At the GGA-PBEsol level, rhombohedral HgCd4S3Se2 in R3m, #160 shows a mean atomic volume of 26.3 Å^3/atom.
At the GGA-PBEsol level, monoclinic Hf2CrN3 in C2/m, #12 (Immm ordering) shows an average DOS within approximately ±0.4 eV of the Fermi level of 0.327 states/eV per atom, a near-E_F spin polarization of -15.23 %, a highest spin magnetic moment among all atomic sites of 2.272 μ_B and a total-energy difference E − E(ordered C2/c) of -17.67 meV/atom.
According to LAK, rhombohedral IrCo in R-3m, #166 has a computed bandgap energy of 0.00 eV.
According to GGA-PBEsol, orthorhombic Co2Pd in Immm, #71 has a net magnetization of 1.26 μB/atom.
At the PBE+D3(BJ) level, CdI2-type hafnium diselenide (remark: without LO-TO splitting) shows a highest optical phonon frequency at Γ of 218 cm^-1.
According to PET-OMAD-S (machine-learned potential), Sn in Ia-3 has a mean atomic volume of 31.3 Å^3/atom. When Sn (I41/amd) is measured, the volume is 27.06 Å³/atom (298 K, diffraction).
According to r²SCAN, L10 ZnPd in P4/mmm has a mean atomic volume of 14.0 Å^3/atom. Experimentally, it has a volume of 14.06 Å³/atom (diffraction).
According to GGA-PBEsol, trigonal TiMoN2 in P-3m1, #164 (P-3m1-ordered, unlike-pair fraction 62%) has a mean atomic volume of 9.6 Å^3/atom.
According to GGA-PBEsol, hexagonal diiron silicide in P6_3/mmc, #194 (pressurized to 3 GPa) has a mean atomic volume of 10.8 Å^3/atom.
At the SCAN level, Hg2SbBr in P3m1 (on the lattice of Hg2BiBr) shows an average DOS within approximately ±0.2 eV of the Fermi level of 0.362 states/eV per atom and a mean Fermi speed of 6.430 10⁵ m/s.
According to GGA-PBE, FeSi-type RuGe (-1% biaxial strain parallel to (111)) has a mean atomic volume of 14.4 Å^3/atom.
At the PBE+D3(BJ) level, demicheleite-(Br) (bismuth sulfobromide) in Pnma, #62 (+2% biaxial strain parallel to (010)) shows a mean atomic volume of 27.6 Å^3/atom. Measurements on unstrained BiSBr (Pnma) find a volume of 26.00 Å³/atom (diffraction).